Computed values

- bismuth(III) telluride (Bi₂Te₃) (#166): LDA (VWN) calculated band gap 0.2 eV; vs lab value: band gap 0.15 eV (300 K)
- Ge4 S1 Se2 Te1 (#6), under uniaxial strain of -2% in the [100] direction: PBE0@PBE (remark: doubtful: the k-points may have missed a band edge, or a crossing of bands) calculated band gap 1.6 eV
- Pb1 S2 Se2 Ti1 (#156): rev-vdW-DF2 calculated band gap 0.0 eV
- diantimony pentoxide (Sb₂O₅) (#14), (100)-plane biaxial strain: -1.6%: HSE06 calculated band gap 2.0 eV; vs lab value: Sb2O5 (phase not stated): band gap 3.0 eV (anodic passive film on the metal)
- strontium lanthanum gallate (SrLaGaO₄) (#107): GW (G0W0@PBE) calculated band gap 5.2 eV
- SiO2 (Pna21), +3.6% uniaxial strain along [001], other dimensions held: HSE06 calculated band gap 7.3 eV; vs lab value: unstrained SiO2 (quartz, P3121): band gap 9.0 eV (approximate)
- Ag4 Br5 Na1 (#12), (001)-plane biaxial strain: +2.4%: GFN1-xTB (tight binding) calculated band gap 2.0 eV
- zinc telluride (ZnTe), (110)-plane biaxial strain: +0.5%: WC calculated band gap 1.1 eV; vs lab value: unstrained ZnTe (F-43m): band gap 2.26 eV
- fluorite-type lutetium dihydride (#225), biaxially strained by -3% in the (001) plane, cell otherwise fixed: rSCAN calculated band gap 0.0 eV; vs lab value: unstrained LuH2 (cubic fluorite, Fm-3m): band gap 0 eV (metallic, no gap)
- Au1 In1 P2 (#115): PBEsol+D3(BJ) calculated band gap 0.0 eV
- Hf4 S7 Se1 (#160): LDA calculated band gap 0.4 eV
- Cd1 S2 Se1 Zn2 (#156): PBE+D3(BJ) calculated band gap 0.9 eV
- HfZrO4 (P-4m2), +3.6% shear strain between [001] and [110]: r²SCAN calculated band gap 4.8 eV
- Ce3 O8 Ti1 (#12): HSE03 calculated band gap 3.1 eV
- BaPbZr2O6 (Pmm2), -1% uniaxial strain along [010]: PBEsol calculated band gap 3.4 eV
- PbSnO3 (Pm-3m), at 20 GPa: r²SCAN calculated band gap 3.4 eV; vs lab value: PbSnO3 (Fd-3m) at ambient pressure: band gap 2.8 eV (powder, UV-vis diffuse reflectance)